Computed values

MgHgZn₂Se₄ (magnesium mercury zinc selenide) in R3m was studied in r²SCAN, where its density equals 5.525 g/cm3, its mean nearest-neighbour distance equals 2.505 angstrom, its lattice parameter along the a axis equals 4.137 angstrom, its unit-cell parameter c equals 40.85 angstrom and its average Se-site bond length (4 nearest neighbors) equals 2.543 angstrom.
ZrFeRhGa intermetallic in F4̄3m (at 6 GPa) was studied in r²SCAN (remark: without LO-TO splitting), where its top zone-centre optical mode equals 247 cm^-1.
SiGe5P8 in Cc was studied in r²SCAN (remark: doubtful), where its static dielectric constant equals 16.1.
Cd₇Sn intermetallic in Fm3̄m (on the lattice of Ag7Sn) was studied in HSE12, where its lowest ω_opt(Γ) (< 0 if imaginary) equals 70.88 cm^-1.
Within GGA-PBEsol, Li₂BaSrP₂ (lithium barium strontium phosphide) in Imm2 (remark: doubtful) is found to have a conduction-band effective mass of 0.42 mₑ.
Within mBJ, CsNaS (cesium sodium sulfide) in P4₂/mmc is found to have a calculated electronic band gap of 3.68 eV.
Na₃InP₂ (sodium indium phosphide) in Ibam (-1% biaxial strain in the (001) plane) was studied in DSH, where its calculated electronic band gap equals 1.84 eV. Measurements on unstrained Na3InP2 (P21/c) find a band gap of 1.37 eV (powder, UV-Vis reflectance).
Within GGA-PBEsol, Ga4AlInN4SbP in Cm is found to have a density of electronic states g(E) within roughly 0.4 eV on either side of the Fermi level of 0.192 states/eV per atom and a max. Γ phonon freq. (computed cell) of 638.5 cm^-1.
Within HISS, TiMo2TaSi4 in Pmm2 (+3% uniaxial strain along [010]) is found to have a density of electronic states g(E) within roughly 0.2 eV on either side of the Fermi level of 0.287 states/eV per atom, an energy relative to the unstrained structure of 11.98 meV per atom and a uniaxial tensile stress (negative in compression) of 9.319 GPa.
Within HSE06+D3, O₅SeTi₃ in P31m (remark: doubtful: two programs disagree under rVV10) is found to have a lowest ω_opt(Γ) (< 0 if imaginary) of 70.33 cm^-1.
NbAu intermetallic in Pmma was studied in GGA-PBEsol, where its volume per atom equals 16.9 Å3/atom.
Within optB88-vdW, GePtS in P2₁3 is found to have a volume per atom of 17.8 Å3/atom.
wurtzite CSi (started as wurtzite) was studied in LDA, where its volume per atom equals 10.1 Å3/atom. In experiments on it, the volume is 10.34 Å³/atom (diffraction).
Within r2SCAN+D3(BJ), AsO₄P in Cmcm is found to have a volume per atom of 12.8 Å3/atom. When AsO4P (Pnma) is measured, the volume is 12.71 Å³/atom (diffraction).
Within r2SCAN+D3(BJ), AgYTe₂ (silver yttrium telluride) in R3m is found to have a lattice parameter along the a axis of 4.732 angstrom, a unit-cell parameter c of 21.89 angstrom, a density of 5.306 g/cm3 and a mean nearest-neighbour distance of 2.835 angstrom. In the lab, AgYTe2 (trigonal, CuScS2 type, P3m1) shows a density of 6.6 g/cm³ (X-ray).
Within r²SCAN, Ba₄Cl₄ISb in Cm is found to have an average distance between I and its 3 nearest neighbours of 3.632 angstrom and an average distance between Cl and its 3 nearest neighbours of 3.174 angstrom.